Simulation summary

ScPdGa [Pnma], (001) surface, 7.5 Å film by HSE06 => calculated band-gap energy 0.00 eV
(001) monoclinic CsLiPbSe₂ surface [C2/m, #12], 9.8 Å film by HSE06 => calculated band-gap energy 2.13 eV
monoclinic GeC (germanium carbide) [P2/m, #10], free-standing 2D crystal, 1 layer by HSE06+D3(BJ) => calculated band-gap energy 0.49 eV
CoPt2Cu4 [Immm], (010) surface, 3.6 Å film by r²SCAN => calculated band-gap energy 0.00 eV
monoclinic BaSrRu₂Ir₂O₁₂ [C2, #5] by HSE06 (remark: doubtful) => calculated band-gap energy 1.56 eV
orthorhombic La₃InGa [Fmmm, #69] by HSE06 => calculated band-gap energy 0.00 eV
Pd8Ga2Ge [Immm] by HSEsol => calculated band-gap energy 0.00 eV
(10-10) rhombohedral RbTlI₂ surface [R-3m, #166], 4.3 Å film by HSE06 => calculated band-gap energy 2.62 eV
orthorhombic AgCoF₄ [Cmmm, #65] by vdW-DF2 (remark: not the ground state) => calculated band-gap energy 0.00 eV
(110) tetragonal SrCa₅Mg₄ surface [P4/mmm, #123], 8.4 Å film by HSE06 => calculated band-gap energy 0.00 eV
(001) monoclinic CsI₄ surface [P2₁/c, #14], 10.2 Å film by HSE06 => calculated band-gap energy 2.79 eV
Ca2Cu2Sn [C2/c], (010) surface, 8.4 Å film by LDA => calculated band-gap energy 0.00 eV
(010) orthorhombic Ge₃Si surface [Pmc2₁, #26], 13.7 Å film, hydrogen-capped by PBEsol => calculated band-gap energy 0.53 eV
Pr2Ni2O3N [Fmmm] by HSE06 (remark: doubtful) => calculated band-gap energy 0.00 eV
Sc4Ir3Ag [R-3m], (11-20) surface, 4.6 Å film by HSE06 => calculated band-gap energy 0.00 eV
Cs2CeI3Br3 [P1] by PBEsol => calculated band-gap energy 0.86 eV
(001) beta-platinum(IV) oxide surface, 4.7 Å film by PBEsol => calculated band-gap energy 0.00 eV [measured: PtO2 (P-3m1): band gap 1.3 eV (film, optical)]
(010) monoclinic YHOSe surface [P2₁/m, #11], 9.9 Å film by HSE06 => calculated band-gap energy 3.48 eV
(101) tetragonal Nb₃Si₂ surface [P4/mbm, #127], 9.3 Å film by PBEsol => calculated band-gap energy 0.00 eV
TiRuIr2O8 [Imm2] by HSE06 => calculated band-gap energy 0.00 eV
SnGeS3 [P21/c], sheet, 1 layer by sX-LDA => calculated band-gap energy 2.32 eV [measured: bulk SnGeS3 (P21/c): band gap 2.23 eV]
rhombohedral MgI₂ (magnesium diiodide) [R-3m, #166], free-standing 2D crystal, 2 layers by MS1 => calculated band-gap energy 4.25 eV
Mg3CdGe2 [Pn-3m] by PBEsol => calculated band-gap energy 0.00 eV
(101) tetragonal Ta₅Rh₄Pd surface [P4/mmm, #123], 5.6 Å film by HSE03 => calculated band-gap energy 0.00 eV